Computed values

Crystal  Space group  Theory  Remark  Result  experimental value
CrTeCl  I4_1md  r²SCAN+rVV10  the magnetic order is undecided  maximum local magnetic moment 3.09 Bohr magnetons; μ0M 0.47 T; FM stabilisation energy against the most favourable competing order 0.0 meV per magnetic atom  -
LiBe2As2  P-3m1  PBEsol, harmonic  -  minimum PBEsol ω_opt at Γ (< 0 if imaginary) 119 1/cm; highest zone-centre vibrational frequency in PBEsol neglecting LO–TO splitting 499 1/cm; lowest cell-doubling zone-boundary phonon frequency from PBEsol (imaginary frequencies given as negative) 48 1/cm; largest imaginary phonon frequency from PBEsol (shown as negative, 0 if none) 0 1/cm; highest phonon frequency calculated with PBEsol 543 1/cm; average phonon frequency (PBEsol) 279 1/cm  -
NaPdTe  P4/nmm  r²SCAN  -  crystal density 6.14 g cm⁻³; energy above the convex hull of competing phases 106 meV per atom; E_coh 3.11 eV/atom; electronic DOS g(EF) 0.69 per eV per atom  -
β-gallium oxyhydroxide  -  r²SCAN+rVV10  -  volume per atom 7.8 Å³ per atom  GaO(OH) (Pnma): volume 8.22 Å³/atom (293 K, diffraction)